Q: What does EAM (force field) give for γ-TiAl (space group P4/mmm) (+2% uniaxial strain along [100]) (remark: without LO-TO splitting)?
A: The highest optical phonon frequency at Γ is 408 cm⁻¹.

Q: What does PBE+D3 give for rocksalt aluminum nitride (remark: without LO-TO splitting)?
A: The highest optical phonon frequency at Γ is 464 cm⁻¹.
In the lab, AlN (F-43m) shows a highest zone-centre phonon of 646 cm⁻¹ (film, infrared spectroscopic ellipsometry).

Task: estimate the PBE result for CdLi2Pd (space group Fm-3m) (on the lattice of Li2PdAg) (remark: without LO-TO splitting).
Answer: highest optical phonon frequency at Γ 419 cm⁻¹

Task: estimate the PET-OMat-S (machine-learned potential) result for MgIn2S2Se2 (space group C2) (remark: without LO-TO splitting).
Answer: highest optical phonon frequency at Γ 311 cm⁻¹

Q: What does PET-OMat-S (machine-learned potential) give for AuCoIn2Sn6 (space group C2) (remark: without LO-TO splitting)?
A: The highest optical phonon frequency at Γ is 190 cm⁻¹.

Task: estimate the SevenNet-0 (machine-learned potential) result for Ba2CaHf3O9 (space group P-3m1) (remark: without LO-TO splitting).
Answer: highest optical phonon frequency at Γ 793 cm⁻¹

Q: What does PET-MAD-S 1.6 (machine-learned potential) give for Ta2Nb3C5 (space group P-6m2) (remark: without LO-TO splitting)?
A: The highest optical phonon frequency at Γ is 581 cm⁻¹.

Q: What does GFN1-xTB (tight binding) give for Co3RuSi8 (space group Cmmm) (remark: without LO-TO splitting)?
A: The highest optical phonon frequency at Γ is 408 cm⁻¹.

Task: estimate the GFN1-xTB (tight binding) result for rock-salt InN (space group Fm-3m) (-0.75% uniaxial strain along [001]) (remark: without LO-TO splitting).
Answer: highest optical phonon frequency at Γ 273 cm⁻¹
In the lab, InN (F-43m) shows a highest zone-centre phonon of 457 cm⁻¹ (film, Raman scattering).

Task: estimate the LDA result for CsCl-type RuSi (space group Pm-3m) (remark: without LO-TO splitting).
Answer: highest optical phonon frequency at Γ 238 cm⁻¹

Q: What does PBE+D4 give for AsCuLi2 (space group Fm-3m) (on the lattice of Li2NaAs) (remark: without LO-TO splitting)?
A: The highest optical phonon frequency at Γ is 299 cm⁻¹.

Q: What does LDA give for ordered KTa0.5Nb0.5O3 (space group Fm-3m) (remark: without LO-TO splitting)?
A: The highest optical phonon frequency at Γ is 928 cm⁻¹.

Q: What does MACE-MPA-0 (machine-learned potential) give for Mg3PAs (space group Cmme) (remark: without LO-TO splitting)?
A: The highest optical phonon frequency at Γ is 326 cm⁻¹.

Q: What does PET-MAD-S 1.6+D3(BJ) (machine-learned potential) give for GaIn3N6Sc2 (space group Cm) (remark: without LO-TO splitting)?
A: The highest optical phonon frequency at Γ is 646 cm⁻¹.

Task: estimate the PBEsol result for C2SiZr (space group P63mc) (+2% biaxial strain in the (0001) plane) (remark: without LO-TO splitting).
Answer: highest optical phonon frequency at Γ 790 cm⁻¹

Task: estimate the PBE+D3(BJ) result for B3GaP4 (space group P-43m) (remark: without LO-TO splitting).
Answer: highest optical phonon frequency at Γ 711 cm⁻¹